| formula | symmetry | case | functional | remark | result | measured |
|---|---|---|---|---|---|---|
| IrCu | P4/nmm | - | DFT-HSE06 | - | average DOS within approximately ±0.2 eV of the Fermi level 0.418 states/eV per atom; average Fermi velocity 4.631 10⁵ m/s | - |
| B2 NiAl | - | substitutional Sn on the Ni site (Sn_Ni), substitution level 1/16 | OFR2 | doubtful: it includes the strain energy of another functional's geometry | substitution energy E_sub 3.65 eV | - |
| VRhSb (110) surface | F4̄3m, cubic | film thickness 6.4 Å | DFT-r2SCAN | - | average DOS within approximately ±0.2 eV of the Fermi level 0.510 states/eV per atom; spin polarization near E_F 24.54 %; largest atomic spin magnetic moment 1.903 μ_B | - |
| SnCd₃S₄ | I4̄2m, tetragonal | - | DFT-PBEsol | - | average volume per atom 26.5 A^3/atom | - |
| K₃Na₃Cd₃Sn₂PbS₁₂ | C2, monoclinic | - | DFT-PBEsol | doubtful: it relaxed to a cell whose proportions differ from the given one's by over 8% | calculated band gap 1.55 eV | - |
| MnAu₂Zn | - | film with its surfaces parallel to the (110) planes, ~9 Å thick, outermost Au replaced by Pt | DFT-PBEsol | - | net magnetic moment μ 1.06 μB per atom | - |
| FePt (100) surface | C2/m, monoclinic | film thickness 13.0 Å | DFT-r2SCAN | - | electron work function 4.89 eV | - |
| AcTlSe2 | R-3m | - | MACE-MPA-0 (machine-learned potential) | - | frequency of the lowest Γ-point optical mode (negative values denote imaginary frequencies) 30.05 cm-1 | - |
| Pd₄Cu (110) surface | I4/mmm, tetragonal | film thickness 7.7 Å | r2SCAN+D3(BJ) | - | electron work function 5.06 eV | - |
| NaN3 | R-3m | (10-10) surface, 7.4 Å film | HSE12s | - | ionisation energy 4.87 eV | - |
| TiTa₂Ru₄Al (112̄0) surface | R3̄m, rhombohedral | film thickness 4.3 Å | DFT-r2SCAN | - | mean nearest-neighbor separation 2.529 Å; film thickness measured between the outermost atomic centers 2.258 Å; shortest nearest-neighbor distance 2.489 Å | - |
| Mg4CeNdSi4 | I4/mmm | - | SOGGA | - | calculated band gap 0.00 eV | - |
| YPt₂Sn (101̄0) surface | P6₃/mmc, hexagonal | film thickness 3.9 Å | SevenNet-l3i5 (machine-learned potential) | - | surface energy per unit area 1.60 J/m2 | - |
| Rb₂NaMnF₆ (100) surface | I4/mmm, tetragonal | film thickness 11.7 Å | DFT-PBEsol | - | ionisation energy 4.72 eV | - |
| Hf3Ru2Pd | P4/mmm | - | DFT-r2SCAN | - | average volume per atom 17.3 A^3/atom | - |
| BaCa₂Mg₂Sn₂ | R3̄m, rhombohedral | - | MACE-MPA-0 (machine-learned potential) | - | average volume per atom 31.5 A^3/atom | - |
| LaNi₃Zn₂ (110) surface | Cmcm, orthorhombic | film thickness 12.2 Å | DFT-HSE06 | - | electron work function 3.25 eV | - |
| Ti₂RuAl₃ (101̄0) surface | P6₃/mmc, hexagonal | film thickness 8.8 Å | DFT-r2SCAN | - | average DOS within approximately ±0.2 eV of the Fermi level 0.982 states/eV per atom | - |
| LaIrSb (101̄0) surface | P6̄2m, hexagonal | film thickness 6.5 Å | optB88-vdW | - | electron work function 2.24 eV | - |
| Ir2NiGe4 | - | (001) film, about 11 Å thick (on the ordered crystal's own axes), with Co for the outermost Ir | DFT-r2SCAN | - | electron work function 4.59 eV | - |
| RuAl2 | Fddd | Zr substituting for Al, 1 in 16 | DFT-PBEsol | - | substitution energy E_sub 1.76 eV | - |
| Zr₈CN₂ (001) surface | C2/m, monoclinic | film thickness 9.7 Å | vdW-DF2 | - | electron work function 3.34 eV | - |
| hexagonal Fe₃Sn | - | substitutional Zn on the Fe site (Zn_Fe), substitution level 1/18 | vdW-DF-cx | doubtful: it includes the strain energy of another functional's geometry | substitution energy E_sub 0.38 eV | - |
| Au₈SiGeO₈ | P4̄, tetragonal | - | r2SCAN0 | doubtful: it includes the strain energy of another functional's geometry | mixing enthalpy with respect to P42/n Au₄SiO₄ and P42/n Au₄GeO₄ -0.252 meV atom⁻¹ | - |
| Mn₃IrSi | P2₁3, cubic | - | PET-OMat-S (machine-learned potential) | - | average volume per atom 13.3 A^3/atom | - |
| Ti₂Si₃C₅ | I4̄m2, tetragonal | substitutional Ta on the Ti site (Ta_Ti), substitution level 1/10 | DFT-r2SCAN | - | unit-cell edge length a 3.165 Å; c 22.88 Å; average bond length at the dopant site (4 nearest neighbors) 2.032 Å; relative change in volume per atom 0.399 % | - |
| Cu₂SiS₃ (010) surface | Fdd2, orthorhombic | film thickness 11.0 Å | HSE12s | - | calculated band gap 2.22 eV | bulk Cu2SiS3 (Cc): band gap = 2.56 eV (powder) |
| Mg₂CdZnO₄ (100) surface | I4̄2m, tetragonal | film thickness 7.1 Å | DFT-HSE06 | doubtful: it includes the strain energy of another functional's geometry | surface energy per unit area 2.53 J/m2 | - |
| PuCl₃ (0001) surface | P6₃/m, hexagonal | film thickness 8.3 Å | DFT-PBEsol | - | mean nearest-neighbor separation 2.700 Å; film thickness measured between the outermost atomic centers 9.616 Å; shortest nearest-neighbor distance 2.700 Å | - |
| Hf2WGa2 | P4/mbm | (100) surface, 10.3 Å film | DFT-r2SCAN | - | mean nearest-neighbor separation 2.635 Å; film thickness measured between the outermost atomic centers 9.143 Å; shortest nearest-neighbor distance 2.471 Å | - |
| La₅B₂N₄O₂ | P1̄, triclinic | neutral La vacancy defect (v_La) (6-fold site), relative to the pure elements, supercell of 26 atoms | DFT-HSE06 | doubtful: it includes the strain energy of another functional's geometry | E_f 2.35 eV | - |
| Al4Zr2C5 | R-3m | Ru substituting for Zr, 1 in 8 | DFT-r2SCAN | - | unit-cell edge length a 3.329 Å; c 40.84 Å; average bond length at the dopant site (6 nearest neighbors) 2.356 Å; relative change in volume per atom -1.209 % | - |